(110) MoRu₃Al₂ surface (space group P4/mmm, #123), 6.3-Å-thick slab
functional: PET-OMAD-S (machine-learned potential)
surface energy σ: 2.55 J m-2

YPt₂GaGe (space group P4/nmm, #129)
functional: SevenNet-l3i5 (machine-learned potential)
remark: doubtful: it relaxed to a cell whose proportions differ from the given one's by over 8%
atomic volume: 18.6 Å^3/atom

(001) Pd₄Te surface (space group P4̄2₁c, #114), 8.6-Å-thick slab
functional: r2SCAN+SOC
remark: doubtful: it includes the strain energy of another functional's geometry
surface energy σ: 1.14 J m-2

orthorhombic CuGeO3 (space group Pmma)
functional: r2SCAN+D3(BJ)
remark: not the ground state
calculated band gap: 0.95 eV
experiment: band gap 3.5 eV (orthorhombic chain germanate, optical absorption)

TiRh₄Al₅ (space group P4/mmm, #123), neutral Al monovacancy (V_Al) (site 2 of 3), 40-atom simulation cell
functional: DFT (r2SCAN)
average displacement of first-nearest-neighbor atoms away from the defect site: -0.003 Å
largest displacement of a host atom: 0.075 Å

(112̄0) La₂Pd₂SiAs surface (space group P6̄m2, #187), 6.4-Å-thick slab
functional: DFT (r2SCAN)
DOS within ~0.2 eV of EF: 0.754 states/eV per atom

Mg6Ir2Rh (space group P-3m1)
functional: PET-OMAD-S (machine-learned potential)
E_form: -0.28 eV per atom

K₂As₃ (space group Fmmm, #69), neutral As monovacancy (V_As) (site 1 of 2), K-rich environment, 30 atoms per supercell
functional: DFT (PBEsol)
defect formation energy: 0.37 eV

Cu₃Si (space group C2/m, #12)
functional: DFT (r2SCAN)
lattice parameter along the a axis: 5.096 Å
b: 5.097 Å
unit-cell edge length c: 7.592 Å

BaAu₂GaSi (space group P4/nmm, #129)
functional: r2SCAN+D4
DOS within ~0.4 eV of EF: 0.472 states/eV per atom

ZrSeTe (space group C2/m, #12), sheet, number of layers: 1
functional: rev-vdW-DF2
DOS within ~0.2 eV of EF: 0.174 states/eV per atom

FeCo2Si2 (space group Pmma)
functional: DFT (PBEsol)
mass density: 6.706 g/cm³
mean distance to the closest neighbouring atom: 2.324 Å
lattice parameter along the a axis: 4.798 Å
b: 3.668 Å
unit-cell edge length c: 6.468 Å
Si–neighbour distance averaged over the 6 closest atoms: 2.348 Å

CaAl2SiO6 (space group Cc), Ge substituting for Si, 1 in 4
functional: GW (G0W0@r2SCAN)
calculated widest DOS gap near the Fermi level EF: 7.202 eV
calculated HOMO-LUMO energy gap ΔEHL: 7.202 eV

CuAl₂O₄ (space group Fddd, #70)
functional: DFT (r2SCAN)
remark: doubtful: it relaxed to a cell whose proportions differ from the given one's by over 8%
DOS within ~0.4 eV of EF: 0.125 states/eV per atom
DOS spin polarization near EF: -92.16 %
largest local magnetic moment (spin contribution): 0.715 Bohr magnetons

CoSb₂O₆ (space group P3̄1m, #162)
functional: hybrid DFT (HSE06)
remark: not the ground state
largest local magnetic moment (spin contribution): 2.774 Bohr magnetons
experiment: CoSb2O6 (P42/mnm): ordered moment 3.3 μB (for Co, give or take 0.2, extrapolated to 0 K, by neutron diffraction)

PbSi₂ (space group P3m1, #156)
functional: DFT (r2SCAN)
DOS within ~0.4 eV of EF: 0.124 states/eV per atom

Ni2CuAl (space group I4/mmm), Ge substituting for Al, 1 in 8
functional: DFT (r2SCAN)
DOS within ~0.4 eV of EF: 0.380 states/eV per atom

La₂Co₃NiSi₄ (space group P4̄m2, #115)
functional: DFT (PBEsol)
DOS within ~0.4 eV of EF: 0.804 states/eV per atom
DOS spin polarization near EF: 0.87 %
largest local magnetic moment (spin contribution): 0.583 Bohr magnetons

NiF₅ (space group C2/c, #15)
functional: r2SCAN+D3(BJ)
DOS within ~0.4 eV of EF: 0.693 states/eV per atom
DOS spin polarization near EF: -73.31 %
largest local magnetic moment (spin contribution): 0.219 Bohr magnetons

NbMoSe4, neutral Mo vacancy in a sheet, 36-atom cell, from the pure elements
functional: r2SCAN+D3(BJ)-ATM
defect formation energy: 4.70 eV

(110) α-WP₂ surface, 8.7-Å-thick slab
functional: DFT (r2SCAN)
DOS within ~0.2 eV of EF: 0.448 states/eV per atom

kesterite Cu₂ZnGeS₄, Cu-site Ni (Ni_Cu) (site 2 of 2), x_Ni = 25%
functional: DFT (PBEsol)
total magnetic moment per cell: 0.953 Bohr magnetons
largest local magnetic moment (spin contribution): 0.573 Bohr magnetons

(110) Sc₅Ru₄Au surface (space group P4/mmm, #123), 9.1-Å-thick slab
functional: DFT (PBEsol)
surface energy σ: 1.97 J m-2

beta-As₂Te₃, Te-site Cr (Cr_Te) (3-fold site), 1/21 substitution
functional: DFT (PBEsol)
remark: doubtful: it includes the strain energy of another functional's geometry
ΔE_sub: 1.65 eV